Relaxed structures from a DFT study of S on O's site in Al2O3 (R-3c)

They can include metastable forms and reference structures, such as a clean host or a free molecule. Learned potentials proposed many of the starting structures, and made any amorphous part.

A periodic cell (Al32O47S, charge +3, atomic moments summing to 0.8 μB), relaxed in r2SCAN with forces of up to 0.14 eV/Å left:
80
Lattice="-4.7595 -8.2436 0 -9.5189 0 0 -4.7595 -2.7479 -8.6638" pbc="T T T"
Al -9.609 -8.21 -8.457
Al -11.962 -4.247 -8.485
Al -7.197 -4.129 -8.481
Al -14.288 -8.251 -8.425
O -8.75 -9.711 -7.76
O -13.401 -9.627 -7.566
O -11.206 -8.371 -7.573
O -15.984 -8.321 -7.586
O -13.576 -6.777 -7.56
O -8.859 -6.747 -7.61
O -11.011 -5.518 -7.572
O -6.235 -5.463 -7.593
O -13.592 -4.27 -7.608
O -8.822 -4.244 -7.59
O -6.525 -2.649 -7.624
O -11.279 -2.809 -7.408
Al -4.938 -2.801 -6.884
Al -7.258 -6.695 -6.821
Al -11.912 -6.886 -6.725
Al -9.384 -2.789 -6.667
Al -11.891 -9.603 -6.253
Al -14.265 -5.54 -6.263
Al -9.562 -5.504 -6.259
S -12.272 -2.549 -6.106
Al -16.08 -8.823 -5.889
O -10.171 -9.798 -5.451
O -15.22 -7.031 -5.456
O -12.562 -8.135 -5.373
O -7.959 -7.966 -5.397
O -10.439 -6.867 -5.394
O -12.623 -5.617 -5.395
O -7.867 -5.566 -5.44
O -10.204 -4.014 -5.37
O -5.422 -4.01 -5.421
O -7.988 -2.767 -5.398
O -14.727 -9.708 -5.341
Al -9.539 -8.266 -4.566
Al -7.13 -4.141 -4.576
Al -11.797 -4.269 -4.453
Al -14.107 -8.216 -4.423
Al -11.845 -6.906 -4.068
Al -7.191 -6.838 -4.042
Al -9.457 -2.753 -4.013
Al -4.884 -2.774 -4.005
O -3.997 -1.324 -3.353
O -6.225 -8.269 -3.305
O -6.397 -5.386 -3.282
O -3.822 -4.102 -3.305
O -11.164 -2.873 -3.281
O -10.954 -8.288 -3.237
O -13.509 -6.976 -3.211
O -8.819 -6.993 -3.205
O -11.17 -5.428 -3.194
O -8.597 -4.157 -3.232
O -6.46 -2.873 -3.223
O -8.77 -1.26 -3.172
Al -9.524 -5.508 -2.375
Al -4.765 -5.494 -2.421
Al -7.139 -1.378 -2.38
Al -2.394 -1.382 -2.433
Al -14.287 -8.258 -1.858
Al -9.554 -8.224 -1.894
Al -11.917 -4.109 -1.884
Al -7.171 -4.141 -1.919
O -12.616 -8.377 -1.052
O -7.903 -8.374 -1.118
O -5.539 -6.762 -1.111
O -12.867 -5.465 -1.091
O -8.094 -5.509 -1.077
O -10.275 -4.25 -1.073
O -5.518 -4.232 -1.106
O -7.905 -2.671 -1.082
O -3.143 -2.64 -1.098
O -10.477 -1.385 -1.095
O -5.705 -1.377 -1.067
O -10.309 -6.789 -1.003
Al -7.192 -6.886 -0.259
Al -11.993 -6.828 -0.257
Al -9.564 -2.768 -0.255
Al -4.793 -2.749 -0.251
